Calculated properties

Ca2Sc2CAs2 (I4/mmm) by DFT (r2SCAN) → magnetic moment per atom 0.00 μB per atom
NaLuW2O8 (sodium lutetium tungsten oxide) (C2/c) by DFT (PBEsol) → density 7.66 g/cm^3
KLaSe2 (P4/mmm), no spin by DFT (r2SCAN) → density 4.89 g/cm^3, cohesive energy (E_coh) 4.34 eV/atom
chalcopyrite BeSiN2 (I-42d), start: r²SCAN by G₀W₀@r2SCAN → G0W0-corrected r2SCAN minimum direct band gap 5.72 eV, direct QP gap minus fundamental QP gap (G_0W_0 from r2SCAN) 0.00 eV
GdMoB3 (P21/m) by DFT (PBE) → elastic shear modulus 145.9 GPa, Young's modulus E 349 GPa
LiBeP (lithium beryllium phosphide) (P4/nmm) by hybrid DFT (HSE06) → calculated direct gap Eg^dir 2.23 eV, density 2.02 g/cm^3, energy relative to competing phases -131 meV/atom [lab value: density = 1.98 g/cm³ (anti-PbFCl type)]
TlBiCdTe3 (thallium bismuth cadmium telluride) (Cmcm) by r2SCAN+rVV10 → mean atomic volume 33.0 Å^3/atom
Gd2NCl2 (P3m1) by r2SCAN+rVV10 (remark: the magnetic order is undecided) → largest local moment 7.15 μ_B, spontaneous magnetization 1.64 T, magnitude of the spin polarisation P at the Fermi energy 68 %, ferromagnetic stabilization energy relative to the lowest competing magnetic order 0.1 meV per magnetic atom
zinc-blende AlAs (F-43m) by HSEsol → calculated direct gap Eg^dir 2.90 eV, density 3.75 g/cm^3, energy relative to competing phases -606 meV/atom [lab value: smallest direct gap = 3.02 eV (zincblende, 300 K), density = 3.76 g/cm³ (cubic, 300 K)]
Cs3Zr2Cl9 (cesium zirconium chloride) (R-3m) by r2SCAN+rVV10 (remark: the magnetic order is undecided) → magnetic moment per atom 0.07 μB per atom
LiTaFe2H6 (lithium tantalum iron hydride) (Fm-3m), no spin by DFT (r2SCAN) → elastic shear modulus 57 GPa, Young's modulus E 154 GPa
6H-Ba3YRu2O9 by DFT (r2SCAN) → elastic shear modulus 56 GPa, Young's modulus E 146 GPa
paraelectric CsH2PO4 by r2SCAN+rVV10 → E_f -2.00 eV/atom [lab value: formation enthalpy = -374 kcal/mol (298 K)]
Na2PdH3 (sodium palladium hydride) (Cmmm) by hybrid DFT (HSE06) → magnetic moment per atom 0.00 μB per atom
LuYCl6 (R3) by DFT (r2SCAN) → r2SCAN-calculated ε_inf 2.87
FeF2 (iron fluoride) (C2/m) by r2SCAN+U+rVV10 → mean atomic volume 12.0 Å^3/atom [lab value: FeF2 (P42/mnm): volume = 12.17 Å³/atom (diffraction)]